DFT results

Crystal; Space group; System; observed; Method; Remark; Calculated E_g^dir [eV]
Gd4GaSbS9; Aea2; structure relaxed at the r²SCAN level; band gap 2.41 eV (orthorhombic); r2SCANh; -; 3.20
BaV2O6·H2O; P212121; structure relaxed at the r²SCAN level; -; DD-r2SCANH with spin-orbit coupling; -; 6.25
Cu2ZnGeSe4; I-4; -; band gap 1.38 eV (powder, diffuse reflectance); HSE06 hybrid DFT; -; 1.16
Na2Ti3O7; P21/m; -; optical gap 3.7 eV (pristine, undoped, UV-vis diffuse reflectance); r2SCANh; -; 4.54
B1 RbBr; -; -; band gap 7.7 eV (single crystal); revPBE; -; 4.29
Nb3Se5Cl7; P21/m; -; band gap 1.49 eV (monoclinic, 300 K); r2SCAN0; -; 3.19
Heusler Ru2TiSn; Fm-3m; -; -; SCAN; -; 0.32
NaH3Se2O6; P21/c; structure relaxed at the r²SCAN level; optical gap 4.9 eV (single crystal, 298 K, approximate value, optical absorption edge); QSGW with the vertex; -; 8.46
K2WO4; C2/m; -; -; HSE06, corrected for spin-orbit coupling; -; 6.31
chalcopyrite CuFeS2; -; structure relaxed at the r²SCAN level; CuFeS2 (I-42d): smallest direct gap 0.76 eV (film, spectroscopic ellipsometry); HLE17; -; 0.81
Rb3Nb2AsSe11; Cc; -; -; HSE06+D3; -; 2.02
LiGdF4; I41/a; -; -; r2SCAN0; -; 11.37
RbAuI3; C2/m; -; -; HSE06 hybrid DFT; -; 1.76
NaAsSe2; Pbca; on the r2SCAN+rVV10 structure; NaAsSe2 (gamma, monoclinic Pc): band gap 1.87 eV (powder, 300 K, diffuse reflectance); HISS; -; 1.81
Gd3Ga5O12 garnet; -; -; band gap 5.7 eV (garnet, 298 K); r2SCAN0; -; 6.45
BaCuSeF; P4/nmm; structure relaxed at the r²SCAN level; band gap 3.0 eV (298 K, bulk sample, undoped); r2SCANh; -; 2.42
perovskite DyFeO3; -; -; DyFeO3 (Pnma): band gap 2.1 eV (nanostructure); HSE06+D3; 4f levels left out; 3.62
Li2WO3(TeO3); P21/c; on the r2SCAN structure; -; B3LYP; -; 5.30
hexagonal InGaO3; P63/mmc; structure relaxed at the r²SCAN level; InGaO3 (β-Ga2O3 type, C2/m): band gap 3.3 eV (approximate); CAM-B3LYP; -; 6.59
rutile NiF2; P42/mnm; -; band gap 9.0 eV; DFT (PBE); -; 1.41
SrMgF4; P21; on the r2SCAN structure; -; PBE0; -; 9.86
Mg10Si3O14(OH)4; Pnn2; -; -; DFT (PBE); -; 4.95
rock-salt NaBr; Fm-3m; at the r2SCAN+rVV10 geometry; band gap 7.1 eV; r2SCAN with spin-orbit coupling; -; 4.90
Na3WO4Cl; P4/nmm; -; -; HSE06 hybrid DFT; -; 6.26
RbH2PO4; I-42d; -; -; HSEsol; -; 7.36
Cs3Nb2AsSe11; Cc; -; -; optB88-vdW; -; 1.19
Bi12SiO20; I23; structure relaxed at the r²SCAN level; -; G₀W₀@PBE; -; 3.92
Sr2Si5N8; Pmn21; structure relaxed at the r²SCAN level; band gap 4.68 eV (orthorhombic, powder, diffuse reflection spectroscopy); mTASK; -; 5.23
cubic BaSnO3; -; -; smallest direct gap 3.57 eV (cubic perovskite, single crystal, 300 K, STEM-EELS); HSE06 hybrid DFT; -; 3.05
B6P; R-3m; on the r2SCAN structure; -; HISS; -; 3.95
Zn2MoO4(TeO3); P21; -; -; HSE06, corrected for spin-orbit coupling; -; 4.87
BaGa2Si2O8; C2/c; -; -; HSE06 hybrid DFT; -; 6.00